Within r2SCAN+rVV10, Heusler Rh2MnGe (Fm-3m) is found to have a spin magnetic moment of Rh of 0.55 μB and a spin magnetic moment of Mn of 3.85 μB.
Na3Sn2ClF6 (R-3c) (r2SCAN-optimized structure) was studied in DD-RSH-CAM with spin-orbit coupling, where its calculated minimum vertical gap between the valence and conduction bands equals 6.05 eV.
tetragonal silver indium selenide (geometry from r2SCAN plus rVV10 nonlocal correlation) was studied in r2SCAN+rVV10 with independent particles and r2SCAN+rVV10's gap, where its high-frequency relative permittivity equals 8.90. Measurements on AgInSe2 (I-42d) find an electronic permittivity of 7.2 (chalcopyrite).
Within BEEF-vdW, rock-salt MgS (Fm-3m) is found to have a formation energy of -1.5 eV/atom. In experiments on it, the formation enthalpy is -346 kJ/mol (298.15 K).
hexaindium heptasulfide (P2_1/m) (r2SCAN-optimized structure) was studied in DD-r2SCANH with spin-orbit coupling, where its calculated band gap equals 0.9 eV. When In6S7 (P21/m) is measured, the band gap is 0.93 eV (optical band-edge spectroscopy).
Within MS2, chalcopyrite zinc germanium arsenide is found to have a longitudinal wave velocity vl of 4.90 km/s, a transverse acoustic velocity of 2.86 km/s and a TD of 334 K. Experimentally, ZnGeAs2 (I-42d) has a transverse speed of sound of 2.73 km/s and a Debye temperature of 263 K (from elastic constants).
rock-salt gadolinium nitride was studied in r2SCANh, where its net magnetic moment μ equals 3.5 μB/atom. Experiment gives it a saturation moment per atom of 3.3 μB (0 K).
Within optB86b-vdW, A15 niobium-germanium is found to have a longitudinal wave velocity vl of 5.54 km/s, a transverse acoustic velocity of 2.68 km/s and a TD of 349 K. As measured, it has a longitudinal speed of sound of 5.78 km/s (300 K), a transverse speed of sound of 2.9 km/s (300 K) and a Debye temperature of 304 K (A15, calorimetric, low-temperature specific heat).